## beta-beryllium oxide, uniaxial [001] strain of -1%
DFT-r2SCAN results
a-axis length: 4.623 Å
unit cell dimension c: 2.659 Å
calculated density: 2.924 g/cm3
nearest-neighbor distance averaged over all atoms: 1.608 Å
shortest Be nearest-neighbour distance: 1.608 Å
longest Be bond length in the first coordination shell: 1.673 Å
experiment: unstrained BeO (P42/mnm): a = 4.75, c = 2.47 Å (diffraction); unstrained BeO (rutile, P42/mnm): density 2.69 g/cm³ (high-temperature form, above about 2050 C)

## La3CuAl3Si2 [P-62m]
DFT-PBEsol results
formation energy per atom: -0.57 eV atom⁻¹

## Bi₂Sn₂O₇ (bismuth stannate) [C2/m], P = 12 GPa
optB88-vdW results
mean atomic volume: 13.1 Å³/atom

## FeRbSe₂ [C2/c], +1.6% biaxial strain parallel to (010), zero out-of-plane strain
DFT-HSE06 results
nearest-neighbor distance averaged over all atoms: 2.717 Å
shortest Fe nearest-neighbour distance: 2.390 Å
longest Fe bond length in the first coordination shell: 2.393 Å